First-principles data

r2SCAN meta-GGA gives NdPO4 (P2_1/c, no. 14) a compression modulus of 126 GPa. In experiments on it, the bulk modulus is 127 GPa (polycrystal).

r2SCAN+rVV10 predicts that Sr2Bi2O2Se3 (C2/m, no. 12) has a formation enthalpy of -1.72 eV per atom.

r2SCAN+rVV10 predicts that UPTe (I4/mmm, no. 139) has a formation enthalpy of -1.00 eV per atom.

r2SCAN meta-GGA gives ScRuRhSb (scandium ruthenium rhodium antimonide) (F-43m, no. 216) (nonmagnetic calculation) a cell volume per atom of 16.3 Å3/atom.

HSE06 hybrid DFT gives Ag2BaSiSe4 (I222) a formation enthalpy of -0.93 eV per atom.

DFT (PBE) predicts that the Cr-Co-Al compound CrCo4Al3 (Im-3m, no. 229) has a cell volume per atom of 11.6 Å3/atom.

DFT (PBE) predicts that LuIr3B2 (lutetium iridium boride) (P6/mmm, no. 191) has a total magnetic moment per atom of 0.00 μB per atom.

r2SCAN meta-GGA predicts that Li2BeGeO4 (I-42m, no. 121) has a formation enthalpy of -2.31 eV per atom.

r2SCAN+U gives Ba3SrFeO5 (barium strontium iron oxide) (Cmcm, no. 63) a cell volume per atom of 18.9 Å3/atom.

r2SCAN meta-GGA predicts that EuPdP (europium palladium phosphide) (P6_3/mmc, no. 194) has a formation enthalpy of -1.22 eV per atom.

r2SCAN meta-GGA gives CuMnVS4 (P-42c) a formation enthalpy of -0.81 eV per atom.

r2SCAN meta-GGA gives ScMg2H7 (scandium magnesium hydride) (I4/mmm, no. 139) a total magnetic moment per atom of 0.00 μB per atom.

r2SCAN meta-GGA gives NaPrMn2O6 (sodium praseodymium manganese oxide) (Pmn2_1, no. 31) a crystallographic density D_x of 5.89 g/cm^3 and an energy relative to competing phases of 6 meV atom⁻¹.

DFT (PBE) predicts that Re2TcC (rhenium technetium carbide) (P-6m2, no. 187) has a total magnetic moment per atom of 0.00 μB per atom.

HSE06 hybrid DFT predicts that montroydite (HgO) (Pnma) has a calculated E_gap of 2.39 eV. Experimentally, it has a band gap of 2.2 eV.

r2SCAN meta-GGA predicts that CaTcO3 (Pm-3m) has a total magnetic moment per atom of 0.00 μB per atom.

DFT (PBEsol) predicts that Pt4AlSi (platinum aluminum silicide) (P4/nmm, no. 129) has a cell volume per atom of 15.5 Å3/atom.

HSE06 hybrid DFT predicts that the Li-Hf-Pd-Tl compound LiHfPdTl (F-43m, no. 216) has a calculated E_gap of 0.72 eV.

r2SCAN+rVV10 gives PbCu2Sc2O5 (lead copper scandium oxide) (C2/m, no. 12) a calculated minimum vertical gap between the valence and conduction bands of 1.14 eV.

r2SCAN meta-GGA gives TlV2S4 (thallium vanadium sulfide) (Imm2, no. 44) a crystallographic density D_x of 4.91 g/cm^3, an energy relative to competing phases of 30 meV atom⁻¹ and an atomization energy per atom of 4.31 eV per atom.

r2SCAN meta-GGA gives Pr2Al5Si (praseodymium aluminum silicide) (Amm2, no. 38) (remark: 4f moments left out) a total magnetic moment per atom of 0.00 μB per atom.

r2SCAN+U gives Lu2CuTiO6 (lutetium copper titanium oxide) (Pmc2_1, no. 26) a formation enthalpy of -3.14 eV per atom.

LAK predicts that SrBe2P2 (I4/mmm) has a calculated E_gap of 1.19 eV.

r2SCANh predicts that Cu2(OH)F3 (Pc, no. 7) has a cell volume per atom of 10.1 Å3/atom.